We ran GW (G₀W₀@PBE) on rock-salt NaF (Fm-3m) (at 2 GPa) and found that its calculated smallest direct gap is 11.15 eV. In the lab, NaF (Fm-3m) at ambient pressure shows a band gap of 11.5 eV.